Computed values

CsAcO2 (space group P6_3/mmc) was studied in DFT (r2SCAN), where its volume per atom equals 22.8 Å^3/atom.

Ca2AgY (space group P4mm) was studied in TPSS, where its volume per atom equals 31.9 Å^3/atom.

Co3AgC (space group Pm-3m) was studied in DFT (r2SCAN) (remark: doubtful), where its volume per atom equals 11.3 Å^3/atom.

Within r2SCAN+D3(BJ)-ATM, Zr3S3Se2Te (space group Cm) ((001) plane strained biaxially by -0.75%) is found to have a volume per atom of 25.4 Å^3/atom.

As measured, LaZn (Pm-3m) has a volume of 26.37 Å³/atom (diffraction). Within DFT (PBEsol), CsCl-type LaZn (space group Pm-3m) is found to have a volume per atom of 25.1 Å^3/atom.

Within DFT (PBEsol), Cu2CdSiS2TeSe (space group P1) is found to have a volume per atom of 21.4 Å^3/atom.

Within DFT (PBEsol), Ga4PAs2Sb (space group R3m) is found to have a volume per atom of 23.4 Å^3/atom.

Rb2SbF5 (space group Cmcm) was studied in PET-MAD-S 1.6 (machine-learned potential), where its volume per atom equals 18.6 Å^3/atom.

Re2S3Se (space group Pm) was studied in vdW-DF3-opt1, where its volume per atom equals 18.2 Å^3/atom.

Ba2SrPbPt2O6 (space group Cm) ((010) plane strained biaxially by +1.6%) was studied in SevenNet-l3i5 (machine-learned potential), where its volume per atom equals 17.8 Å^3/atom.

CdSnS2 (space group P4/mmm) was studied in SCAN, where its volume per atom equals 22.1 Å^3/atom.

Within DFT (r2SCAN), SrAg2S2 (space group I4_1/amd) (uniaxial strain ε = +2% along [110]) is found to have a volume per atom of 24.1 Å^3/atom.

Zr2NbN3 (space group Immm) was studied in DFT (r2SCAN), where its volume per atom equals 11.6 Å^3/atom.

Within DFT (PBEsol), Cu2ZnIn2Se3S2 (space group Cm) is found to have a volume per atom of 22.3 Å^3/atom.

CaSc2TiO6 (space group R3) was studied in MACE-MPA-0 (machine-learned potential), where its volume per atom equals 12.2 Å^3/atom.

Within hybrid DFT (HSE06), Pd8TeS (space group P-4) ((001) plane strained biaxially by -1.6%) is found to have a volume per atom of 15.7 Å^3/atom.

Zr3AlC2 MAX phase (space group P63/mmc) was studied in DFT-LDA, where its volume per atom equals 15.4 Å^3/atom.

Cu6TaVS8 (space group P-4m2) was studied in DFT (PBEsol), where its volume per atom equals 19.4 Å^3/atom.

Within PET-OMat-S (machine-learned potential), Mg2PbSiAs4 (space group I-4) is found to have a volume per atom of 27.0 Å^3/atom.

MgZn5S5Se (space group Cm) was studied in DFT (r2SCAN), where its volume per atom equals 20.6 Å^3/atom.

Within SevenNet-0 (machine-learned potential), Nb8AsP7 (space group Cmm2) is found to have a volume per atom of 16.5 Å^3/atom.

Rb2PdO2 (space group Cmc21) was studied in DFT (PBEsol), where its volume per atom equals 18.0 Å^3/atom.

tetragonal perovskite SnTiO3 was studied in vdW-DF2, where its volume per atom equals 14.8 Å^3/atom.

Within SevenNet-0 (machine-learned potential), VBiTe (space group Pmn2_1) (remark: not the ground state) is found to have a volume per atom of 25.5 Å^3/atom.